DFT results

| compound | symmetry | case | method | remark | result | expt. |
|---|---|---|---|---|---|---|
| Ca2CdPSb | Cmc21 | -1% uniaxial strain along [100] | PET-OMat-S+D3(BJ) (machine-learned potential) | - | strain energy per atom 0.615 meV atom⁻¹; uniaxial stress (tension positive) -0.766 GPa | - |
| Rh7Li | Fm-3m | - | r2SCAN | - | mass density 11.23 g/cm³; average distance from each atom to its closest neighbor 2.669 Å; lattice parameter along the a axis 7.549 Å; mean distance d_avg of the 12 nearest atoms from the Li site 2.669 Å | - |
| Lu4SbSe3 | I4/mmm | - | HSEsol | - | volume 23 Å^3/atom | - |
| InAl3BP5 | R3m | - | GFN1-xTB (tight binding) | - | compression modulus 80 GPa | - |
| MnNbO3 | R-3 | - | r2SCAN | - | lattice parameter along the a axis 5.241 Å; c-axis lattice parameter 14.58 Å; mass density 5.626 g/cm³; average distance from each atom to its closest neighbor 2.028 Å | - |
| Sn6S5 | C2/m | -0.8% uniaxial strain parallel to [001] | CHGNet 0.3.0 (machine-learned potential) | doubtful: it relaxed to a cell whose proportions differ from the given one's by over 8% | volume 26 Å^3/atom | - |
| Ba2PbRu3O9 | R-3m | - | SevenNet-l3i5 (machine-learned potential) | - | C44 9.82 GPa; Poisson's ratio (Hill) 0.401; v_L (polycrystal) 4.413 km s⁻¹; isotropic aggregate V_S 1.796 km s⁻¹; elastic-constant Debye temperature T_D 250.8 K | - |
| CsNbO3 | R3m | - | r2SCAN | - | ΔE_f -2.6 eV/atom | - |
| Y8P4TeSe3 | Imm2 | pressurized to 1 GPa | PBEsol | - | density of electronic states g(E) within roughly 0.4 eV on either side of the Fermi level 0.356 states/eV per atom | - |
| Cd2LaNi | Cmcm | - | PBEsol | - | volume 21 Å^3/atom | - |
| SrZrSeO6 | P312 | - | r2SCAN | - | volume 14 Å^3/atom | - |
| MnPt5Sb | P4/mmm | - | HSE06 | - | density of electronic states g(E) within roughly 0.2 eV on either side of the Fermi level 0.323 states/eV per atom; spin polarization near E_F 5.72 %; highest spin moment of any atom 4.385 Bohr magnetons | - |
| CoAl6Ge2 | P-6 | ε = -4.5% along [11-20], all other strain components zero | LDA | - | density of electronic states g(E) within roughly 0.2 eV on either side of the Fermi level 0.338 states/eV per atom | - |
| Ta2CoSi2 | P4/mbm | - | optB88-vdW | - | density of electronic states g(E) within roughly 0.2 eV on either side of the Fermi level 0.821 states/eV per atom | - |
| RbRhS2 | R-3m | - | HSE06 | doubtful: it includes the strain energy of another functional's geometry | ΔE_f -0.9 eV/atom | - |
| InGa3N3Sb | P3m1 | - | PBEsol | - | mass density 6.216 g/cm³; average distance from each atom to its closest neighbor 2.070 Å; lattice parameter along the a axis 3.258 Å; c-axis lattice parameter 14.18 Å; mean distance d_avg of the 4 nearest atoms from the N site 2.019 Å | - |
| In4Sb3Se | Pmm2 | - | PET-OMat-S (machine-learned potential) | - | volume 29 Å^3/atom | - |
| SnPbGe2 | Pmc2_1 | - | MACE-MPA-0 (machine-learned potential) | - | lowest zone-centre optic mode frequency (negative when imaginary) 29.66 cm-1 | - |
| KLiPb2S3 | Cm | - | HSE06 | - | theoretical minimum direct band gap 2.350 eV | - |
| La2MnAlSe6 | Fm-3m | - | revTPSS | - | density of electronic states g(E) within roughly 0.2 eV on either side of the Fermi level 0.190 states/eV per atom; spin polarization near E_F 88.48 %; highest spin moment of any atom 3.588 Bohr magnetons | - |
| CdO | Fm-3m | +1% biaxial strain in the (001) plane | v2-sregTM | - | density of electronic states g(E) within roughly 0.2 eV on either side of the Fermi level 0.187 states/eV per atom; average Fermi velocity 2.094 10⁵ m/s | - |
| tungsten diselenide | P-6m2 | - | GW (G₀W₀@PBEsol) | - | theoretical band gap 1.7 eV | WSe2 (P-6m2): optical gap 1.66 eV (film, 1 layer, 300 K, micro-photoluminescence) |
| ZrPo | P6_3/mmc | ε = +1.5% along [1-100], all other strain components zero | HSE06 | without LO-TO splitting | ω_max(Γ) 173 cm-1 | - |
| HfTiP | P-62m | +1% uniaxial strain parallel to [11-20] | r2SCAN | - | reflectance R at λ = 589 nm 61.64 %; refractive index at 589 nm 3.039; refractive index at 193 nm 2.316; optical extinction coefficient at a wavelength of 193 nm 2.027 | - |